According to r2SCAN+U, scaled to measurement, Na2Ca3Al2F14 (I213) has a Mn²⁺ emission energy (r2SCAN+U) of 2.40 eV.
At the HSEsol level, monoclinic Sr8AgIn14SbSe16S16 (#6) shows an E_form of -1.12 eV per atom.
At the DFT (r2SCAN) level, orthorhombic Fe3Co5 (221) (#65) shows a workfunction of 4.87 eV.
At the RPBE level, monoclinic NiPd2Te2 (001) (#5) shows a ΔE_O (RPBE) of 2.08 eV, an OOH adsorption energy (RPBE) of 4.36 eV and a RPBE adsorption energy of O relative to that of OOH of -2.28 eV.
According to r2SCAN+rVV10, triclinic Sr4Hf3Si(BO3)8 (#2) has a net spin moment of 0.00 μB per atom.
At the r2SCAN+U level, tetragonal KBaNiUO6 (#129) shows a net spin moment of 0.00 μB per atom.
At the r2SCAN+rVV10 level, rock-salt SrO (#225) shows a bulk modulus K of 97 GPa. Experiment gives it a bulk modulus of 91.3 GPa (powder).
According to r2SCAN+U, tetragonal K3Mn2Si2O8 (#81) has a largest local moment of 4.03 μB, a spontaneous magnetization of 0.00 T and a FM stabilisation energy against the most favourable competing order of -3 meV per magnetic atom.
At the hybrid DFT (HSE06) level, Tl2SrSe2 (R-3m) shows a computed Eg (direct) of 1.82 eV and a computed Eg (with SOC) of 1.61 eV.
According to r2SCAN+rVV10, orthorhombic ZnBeS2 (#33) has a mean atomic volume of 16.7 Å³ per atom.
According to DFT (r2SCAN), pyrite-type RhSe2 has a net spin moment of 0.00 μB per atom.
At the DFT (r2SCAN) level, Y4Rh2N (Fd-3m) shows an E_form of -0.99 eV per atom.